Simulation summary

Nb2PdSi2 (space group Immm), +1.5% uniaxial strain along [100], other dimensions held | hybrid DFT (HSE06) | theoretical energy band gap: 0.00 eV
Au-Ni compound AuNi7 (space group No. 225) | DFT (r2SCAN) | theoretical energy band gap: 0.00 eV
TaNb3As2P2 (space group No. 8), ε_biax = -3.6% in the (001) plane | HSE03+SOC | theoretical energy band gap: 0.00 eV
Y3TiO (space group Pm-3m) | hybrid DFT (HSE06) | theoretical energy band gap: 0.00 eV
In-Zn compound InZn2 (space group No. 139) | HSEsol | theoretical energy band gap: 0.00 eV
Ti-Ga compound Ti5Ga (space group No. 65), +2% uniaxial deformation along [001] | DFT-PBEsol | theoretical energy band gap: 0.00 eV
MgZn7S6O2 (space group No. 156) | r²SCAN+D4 | theoretical energy band gap: 2.01 eV
BaCN2 (space group R-3m), -0.5% biaxial strain in the (0001) plane | evGW0@r²SCAN | theoretical energy band gap: 4.66 eV
Tl2AlH5 (thallium aluminum hydride) (space group No. 123) | hybrid DFT (HSE06) | theoretical energy band gap: 1.49 eV
PbSn5Se6 (lead tin selenide) (space group No. 12), [001]–[010] shear strain: +3.6% | HISS | theoretical energy band gap: 0.00 eV
Lu3CuO6 (lutetium copper oxide) (space group No. 2), +1% uniaxial deformation along [100] | DFT (r2SCAN) | theoretical energy band gap: 0.65 eV
LaCuS2 (space group P3m1), +2.25% shear strain between [0001] and [1-100] | DFT-PBEsol | theoretical energy band gap: 1.41 eV
AuZn5 (space group P-62m), at 10 GPa | hybrid DFT (HSE06) | theoretical energy band gap: 0.00 eV
ordered Zn0.5Cd0.5At2 (space group No. 17), 2/2 superlattice | DSH | theoretical energy band gap: 3.26 eV
Ta-Ni compound Ta2Ni (space group No. 69) | hybrid DFT (HSE06) | theoretical energy band gap: 0.00 eV; vs lab value: Ta2Ni (C16, I4/mcm): band gap = 0 eV (a metal, no gap)
InAlAsSb (space group No. 59) | hybrid DFT (HSE06) | theoretical energy band gap: 0.00 eV
Mg2Zn2S3Se (space group No. 156), +2% uniaxial deformation along [11-20] | hybrid DFT (HSE06) | theoretical energy band gap: 2.87 eV
Ta-Ru compound Ta2Ru (space group No. 139) | PBEsol+DMFT | theoretical energy band gap: 0.00 eV
MgAg2SnSe4 (space group P-42m), -3% uniaxial strain along [001] | hybrid DFT (HSE06) | theoretical energy band gap: 0.97 eV
MgCaZn3O5 (magnesium calcium zinc oxide) (space group No. 44) | DD-r²SCANH | theoretical energy band gap: 4.27 eV
BeGeSb2 (space group No. 122) | hybrid DFT (HSE06) | theoretical energy band gap: 0.55 eV
La2AgIn3 (space group Cm) | DFT (r2SCAN) | theoretical energy band gap: 0.00 eV
ordered Si0.5Ge0.25Sn0.25 (space group No. 156), under 0.5 GPa | hybrid DFT (HSE06) (remark: doubtful) | theoretical energy band gap: 0.25 eV
ordered Al0.5Ga0.5Pd (space group No. 63), same cell size and shape as MgPd2Ga | hybrid DFT (HSE06) | theoretical energy band gap: 0.00 eV
K3Zn2F7 (space group I4/mmm), +2.4% biaxial strain in the (100) plane | hybrid DFT (HSE06) | theoretical energy band gap: 6.46 eV
Mg-Y-Fe compound Mg2YFe2 (space group No. 139) | PBEsol+DMFT | theoretical energy band gap: 0.00 eV
SrCaF4 (space group P4/mmm) | DD-PBE0 | theoretical energy band gap: 12.23 eV
SrZnO2 (strontium zincate) (space group No. 166), ε_biax = -2.4% in the (0001) plane | PBEsol+D3(BJ) | theoretical energy band gap: 2.37 eV; vs lab value: SrZnO2 (Pnma): band gap = 3.95 eV (nanostructure, optical absorption edge)
Cs4KNaAt6 (space group No. 12) | hybrid DFT (HSE06) | theoretical energy band gap: 3.77 eV
Ca2C3 (calcium carbide) (space group No. 58) | DD-RSH-CAM+SOC | theoretical energy band gap: 2.68 eV
Mo3C2 (molybdenum carbide) (space group No. 167) | vdW-DF3-opt2 | theoretical energy band gap: 0.00 eV; vs lab value: Mo3C2 (complex hexagonal, P63/mmc): band gap = 0 eV (a metal, no gap)
ordered Sn0.1Ge0.3Si0.6 (space group No. 160), ε_biax = +1.2% in the (0001) plane | r²SCAN0 | theoretical energy band gap: 1.48 eV